[r2SCAN+SOC] triclinic Sc6P3As2Sb (space group No. 2), Hf substitutional on Sc (next to 2 As, 3 P and 1 Sb), site fraction 1/18 (remark: doubtful: it includes the strain energy of another functional's geometry): ΔE_sub = 0.45 eV
[r²SCAN] tetragonal Au2Sn intermetallic (space group No. 139), (101) surface, t_film = 13.6 Å: ⟨d_NN⟩ = 2.788 Å, z_max − z_min of the slab's atomic positions = 12.25 Å, minimum nearest-neighbour distance = 2.754 Å
[GGA-PBEsol] cubic calcium tin fluoride CaSnF6 (001) (space group No. 225), t_film = 8.4 Å: E_surf = 0.29 J m-2
[HSE06] trigonal strontium magnesium gold germanide SrMgAu2Ge2 (11-20) (space group No. 164), t_film = 6.6 Å (remark: doubtful: it includes the strain energy of another functional's geometry): E_surf = 0.86 J m-2
[HSE06] rhombohedral lithium tin bromide LiSnBr3 (11-20) (space group No. 161), t_film = 3.6 Å: electron affinity = 2.71 eV
[LDA+SOC] orthorhombic Np (space group No. 62): average volume per atom = 17.5 Å³ per atom [lab value: volume = 19.22 Å³/atom (diffraction)]
[MS-PBEl] rhombohedral Ta2Mo3 intermetallic (space group No. 166), neutral antisite Ta on the Mo sublattice (next to 4 Mo and 4 Ta), tantalum-rich, 35 atoms/cell (remark: doubtful: it includes the strain energy of another functional's geometry): defect formation energy = -0.30 eV
[GGA-PBEsol] Ir3RhSn2 (space group Pmn21): average volume per atom = 15.7 Å³ per atom